Simulation summary

FeHf4Pt (P4/mcc) | PBEsol | volume 19 Å³ per atom
Ag2GeHgS3Te (Cm), (010) surface, 12.0 Å slab | PBEsol | surface energy 0.3 J/m²
ordered ZnS0.75Te0.25 (R3m), (11-20) surface, 3.9 Å slab | r2SCAN | surface energy 0.3 J/m²
HfPd4Pt3 (C2/m), substitutional titanium on the hafnium site, substitution level 1/4 | PBEsol (remark: doubtful: it relaxed to a cell whose proportions differ from the given one's by over 8%) | density of states within about 0.4 eV of the Fermi level 0.845 states/eV per atom
Ba4O9Ta2 (P63/m) | SevenNet-l3i5 (machine-learned potential) | energy of formation -3.0 eV per atom
zirconium tritelluride (P21/m), two-dimensional structure, 3-layer | r²SCAN+D3(BJ) | density of states within about 0.2 eV of the Fermi level 0.265 states/eV per atom
MoTi2 (I4/mmm) | LDA | density of states within about 0.2 eV of the Fermi level 1.673 states/eV per atom | mean Fermi velocity 2.565 10⁵ m/s
zinc monosulfide (P3m1), substitutional germanium on the zinc site (site 1 of 8), substitution level 1/24 | mBEEF (remark: doubtful: it includes the strain energy of another functional's geometry) | substitution energy 2.6 eV
CdF6MgRb2 (P4/mmm) | HSE06 | lattice constant a 5.997 Å | lattice constant c 4.312 Å
Cl2Cu2O5Te2 (P-4) | HSE06 (remark: not the ground state) | calculated gap between filled and empty levels 3.059 eV | largest spin moment on one atom 0.735 μB [experiment: ordered moment 0.67 μB (single crystal, for Cu, 1.5 K, single-crystal neutron diffraction)]
Co4Rh3Ru5 (P3m1) | LDA (VWN) | density of states within about 0.4 eV of the Fermi level 1.105 states/eV per atom | spin polarisation near the Fermi level -7.61 % | largest spin moment on one atom 1.647 μB
B2Ir2Y (Fddd) | mTASK | density of states within about 0.2 eV of the Fermi level 0.323 states/eV per atom
Rh3Sn (Fmmm) | r2SCAN | elastic Debye temperature 366.3 K
C3Ta2Y2 (P-1), neutral vacant carbon site (next to 3 Ta and 3 Y), simulation box of 35 atoms | HSE06 | density of states within about 0.4 eV of the Fermi level 0.337 states/eV per atom
ordered Hf0.25Ti0.75S2 (R-3m) | r2SCAN (remark: doubtful: the cell and its end members may not have kept one structure) | energy of mixing from TiS2 and HfS2 in the Fd-3m structure 8.299 meV/atom
SnPtS2Se2 (C2/m), sheet, 1 layer | rev-vdW-DF2 | calculated smallest direct gap 1.358 eV
AgCrPd2 (P4/mmm) | PBEsol+DMFT | largest lasting moment of a d shell in the paramagnet 4.375 μB | largest instantaneous moment of a d shell 4.457 μB
GeHf2 (I4/mcm), (101) surface, 8.2 Å slab | r2SCAN | work function 3.6 eV
ordered Sn0.8Ge0.2Te (R-3m) | PBEsol | energy of formation -0.2 eV per atom
Ba2Cd (I4/mmm), (110) surface, 17.8 Å slab | PBEsol+SOC | calculated band gap 0.0 eV
AgAl3Ge2La3 (P-62m), (10-10) surface, 18.9 Å slab | r2SCAN | surface energy 0.9 J/m²
barium hexafluoronickelate(IV) (R-3m), (11-20) surface, 7.3 Å slab | HSE06 | ionization potential 10.6 eV
AgAl6NiRu2 (Amm2), neutral vacant ruthenium site (next to 1 Ag, 9 Al and 4 Ru), 30 atoms per supercell, pure elements as reference | optB86b-vdW (remark: doubtful: it includes the strain energy of another functional's geometry) | defect formation energy 1.8 eV
FeRh3Sc4 (I4/mmm), (100) surface, 8.9 Å slab | PBEsol | mean distance to the nearest neighbour 2.662 Å | distance between the film's outermost nuclei 6.841 Å | shortest distance between two atoms 2.593 Å
Zr2InN (P63/mmc), Se substituting for N, 1 in 8 | MACE-MPA-0 (machine-learned potential) | substitution energy 3.1 eV
MnSbTi (P63/mmc), (11-20) surface, 4.5 Å slab | LDA (remark: doubtful) | density of states within about 0.2 eV of the Fermi level 0.892 states/eV per atom | spin polarisation near the Fermi level -28.98 % | largest spin moment on one atom 3.479 μB
ordered Sn0.75Si0.25O2 (Immm) | SevenNet-l3i5 (machine-learned potential) | volume 11 Å³ per atom
CoNiZn2 (Fm-3m), (110) surface, 4.0 Å slab | r2SCAN | density of states within about 0.2 eV of the Fermi level 0.621 states/eV per atom | spin polarisation near the Fermi level -14.68 % | largest spin moment on one atom 1.682 μB
TaNbSe8 (P422) | PBEsol | density of states within about 0.4 eV of the Fermi level 0.267 states/eV per atom
Bi2O6Ra (C2/m) | r2SCAN | calculated band gap 1.7 eV
LaMgSn (P4/nmm), (100) surface, 13.8 Å slab | HSE06 | density of states within about 0.2 eV of the Fermi level 0.601 states/eV per atom
SrAuBi (F-43m) | AM05 | density of states within about 0.4 eV of the Fermi level 0.157 states/eV per atom